Volume: calculated and measured

L12 Fe3Pd. Calculations give 12.97 Å³/atom with PBE, 12.68 Å³/atom with EAM (force field), 12.75 Å³/atom with MEAM (force field), 11.85 Å³/atom with LDA, 12.4 Å³/atom with vdW-DF-cx, 12.35 Å³/atom with PBEsol, 13.03 Å³/atom with r2SCAN and 13 Å³/atom with SevenNet-0 (machine-learned potential). In the lab it is 13.91 Å³/atom (diffraction).

KO3 (I4/mcm). Calculations give 15.84 Å³/atom with r2SCAN+rVV10, 17.59 Å³/atom with SevenNet-l3i5 (machine-learned potential), 16.38 Å³/atom with r2SCAN+U, 17.47 Å³/atom with PBE, 16.38 Å³/atom with r2SCAN and 16.49 Å³/atom with PBEsol. In the lab it is 16.64 Å³/atom (253 K, diffraction) and 16.35 Å³/atom (diffraction).

C4H11GaN2S2 (P21/c). Calculations give 9.71 Å³/atom with r2SCAN+rVV10. Measurements give 9.99 Å³/atom (298 K, diffraction).

PuSb (Fm-3m). Calculations give 29.16 Å³/atom with PBEsol, 31.12 Å³/atom with optPBE-vdW, 31.83 Å³/atom with HSE06, 31.75 Å³/atom with BEEF-vdW, 31 Å³/atom with MACE-MPA-0 (machine-learned potential), 31.28 Å³/atom with r2SCAN, 29.95 Å³/atom with mBEEF and 28.21 Å³/atom with LDA. Measurements give 30.39 Å³/atom (diffraction) and 30.15 Å³/atom (diffraction).